Compound; Space group; Case; measured; Functional; Remark; Result
Cu2CoSnSe4; I-42m; Zn substituting for Cu, 1 in 8; -; DFT-HSE06; -; "theoretical largest gap near EF 0.847 eV; theoretical HOMO-LUMO energy gap ΔEHL 0.000 eV"
Sr2As; I4/mmm; (100) face, film thickness 4.8 Å; -; DFT-HSE06; -; CBM depth below vacuum 2.14 eV
In3As2Sb; Cmc2_1; -; -; DFT-r2SCAN; -; "cell length a 4.418 Å; cell length b 22.92 Å; c-axis lattice parameter 7.263 Å; volumetric mass density 5.565 g cm⁻³; average nearest-neighbor distance 2.676 Å; minimum distance between any two atoms 2.643 Å"
MoCo2Si3; R3m; -; -; DFT-HSE06; -; theoretical band-gap energy 0.69 eV
ScAuO3; Cmmm; neutral antisite scandium on the gold sublattice (Sc(Au)) (site 1 of 2), 30 atoms per supercell; -; GW (G0W0 from r2SCAN); -; "theoretical largest gap near EF 3.154 eV; theoretical HOMO-LUMO energy gap ΔEHL 3.154 eV"
Ca3Zn2Si4; C2/m; (110) face, film thickness 7.7 Å; -; DFT-HSE06; -; mean density of states in a window of roughly ±0.2 eV centred on EF 0.221 states/eV per atom
CaPdNi3B; P6/mmm; aluminum substitutional on boron (Al(B)), 1 of 6 replaced; -; DFT-r2SCAN; -; "cell length a 5.074 Å; c-axis lattice parameter 7.207 Å; mean distance between the dopant and its 6 nearest neighbours 2.238 Å; volume change per atom 2.555 %"
CaMg6Zn6; P6/mmm; (10-11) surface, 4.2 Å film; -; optB88-vdW; -; workfunction 3.01 eV
PtSi2; Pnnm; -; -; LAK; doubtful: the k-mesh, or the interpolation on it, may be too coarse; mean density of states in a window of roughly ±0.4 eV centred on EF 0.294 states/eV per atom
TaPd3; Pmmn; -; TaPd3 (I4/mmm): volume = 15.01 Å³/atom (diffraction); EAM (force field); -; atomic volume 15.8 A^3/atom
Nb2Mo3N5; P-6m2; -; -; DFT-r2SCAN; -; mean density of states in a window of roughly ±0.4 eV centred on EF 0.437 states/eV per atom
SrMnAsO6; P312; neutral missing oxygen atom (V(O)), 27 atoms per supercell; -; DFT-PBEsol; -; "mean density of states in a window of roughly ±0.4 eV centred on EF 0.138 states/eV per atom; spin polarization around the Fermi energy 91.50 %; net spin magnetization integrated over the cell 8 μB; max. atomic spin moment ms 2.438 μB"
RuNi5; Pmmn; (010) face, film thickness 15.0 Å; -; HISS; doubtful: it includes the strain energy of another functional's geometry; surface energy γ 1.52 J m⁻²
HfRuCoAl; Imm2; -; -; DFT-r2SCAN; -; "cell length a 4.322 Å; cell length b 4.323 Å; c-axis lattice parameter 6.112 Å; volumetric mass density 10.63 g cm⁻³; average nearest-neighbor distance 2.646 Å; average nearest-neighbor distance around Hf (CN = 8) 2.647 Å"
ordered Hf0.75Ti0.25ZrO; P3m1; -; -; MACE-MPA-0 (machine-learned potential); -; "Hill shear modulus 73.39 GPa; aggregate Young's modulus Y (VRH) 194.2 GPa; single-crystal elastic constant C11 290.4 GPa; single-crystal elastic constant C12 134.3 GPa; single-crystal elastic constant C13 130.5 GPa; single-crystal elastic constant C33 272.6 GPa"
Cr3CAs; Cmcm; (110) face, film thickness 5.6 Å; -; DFT-PBEsol; not the ground state; total magnetic moment per atom 0.66 μB/atom
ordered Cs0.5Rb0.5YSe2; P-6m2; neutral missing selenium atom (V(Se)) (site 2 of 2), 32 atoms per supercell; -; DFT-r2SCAN; -; "theoretical largest gap near EF 1.959 eV; theoretical HOMO-LUMO energy gap ΔEHL 0.171 eV"
Y6RuGa2; P-62m; (10-10) face, film thickness 20.0 Å; -; DFT-r2SCAN; -; workfunction 2.97 eV
Y3Rh2Sn; P4/mmm; (110) face, film thickness 9.5 Å; -; DFT-HSE06; -; mean density of states in a window of roughly ±0.2 eV centred on EF 0.592 states/eV per atom
RuIrO4; I4_1md; (110) face, film thickness 11.2 Å; -; MS-B86bl; -; workfunction 5.64 eV
TaAsO5; P4/n; -; -; DFT-PBEsol; -; average electron effective mass 0.61 m0
Pd2B; Pnnm; bismuth substitutional on palladium (Bi(Pd)), 1 of 16 replaced; -; AM05; -; mean density of states in a window of roughly ±0.4 eV centred on EF 0.264 states/eV per atom
LiNi2P2; I4/mmm; -; -; DFT-PBEsol; -; mean density of states in a window of roughly ±0.4 eV centred on EF 0.501 states/eV per atom
AgNi5Se8; I-4m2; neutral Ag-on-Ni antisite (6-fold site), 28-atom cell; -; HISS; -; mean density of states in a window of roughly ±0.4 eV centred on EF 0.449 states/eV per atom